First-principles data

formula & symmetry & case & functional & atomic volume [Å³ per atom] & lab value \\
\hline
MoP$_{2}$ & Cmc2$_{1}$, #36 & - & MACE-MPA-0 (machine-learned potential) & 14.3 & - \\
V4Te7Se & P3m1 & - & r²SCAN+D3(BJ) & 24.9 & - \\
BaSb2O6 & C2/m & - & hybrid DFT (HSE06) & 16.1 & BaSb2O6 (P-31m): volume 15.59 Å³/atom (294 K, diffraction) \\
Rb$_{3}$TeH & Pm$\bar{3}$m, #221 & - & PET-OMat-S (machine-learned potential) & 36.5 & - \\
rutile-type ZrO2 & P42/mnm & +2% biaxial strain in the (001) plane & MS-PBEl & 13.4 & unstrained ZrO2 (P21/c): volume 11.70 Å³/atom (diffraction) \\
RbAuO$_{2}$ & Cmcm, #63 & - & DFT (PBEsol) & 21.5 & volume 20.89 Å³/atom (diffraction) \\
Ti$_{2}$V & Cmcm, #63 & - & hybrid DFT (HSE06) & 15.7 & - \\
PtS2Cl2 & C2/m & - & rev-vdW-DF2 & 20.8 & - \\
InGa3Al2P6 & Cm & - & hybrid DFT (HSE06) & 21.3 & - \\
Zr$_{2}$C & P$\bar{3}$m1, #164 & - & PET-OMAD-S (machine-learned potential) & 16.9 & - \\
KAgGa2S4 & I-42m & - & PET-MAD-S 1.6 (machine-learned potential) & 23.9 & - \\
W$_{3}$MoS$_{5}$Se$_{3}$ & P3m1, #156 & uniaxially strained by +0.8% along [11$\bar{2}$0] & CHGNet 0.3.0+D3(BJ) (machine-learned potential) & 18.4 & - \\
AgCuCdSiSe$_{4}$ & I$\bar{4}$, #82 & - & hybrid DFT (HSE06) & 24.2 & - \\
BaCuAgSnS$_{3}$Se & P1, #1 & - & SOGGA & 23.9 & - \\
NbMo$_{4}$Pt$_{2}$Rh & P$\bar{4}$m2, #115 & - & hybrid DFT (HSE06) & 15.5 & - \\
SrCa3Cd2O6 & C2 & - & DFT (PBEsol) & 13.8 & - \\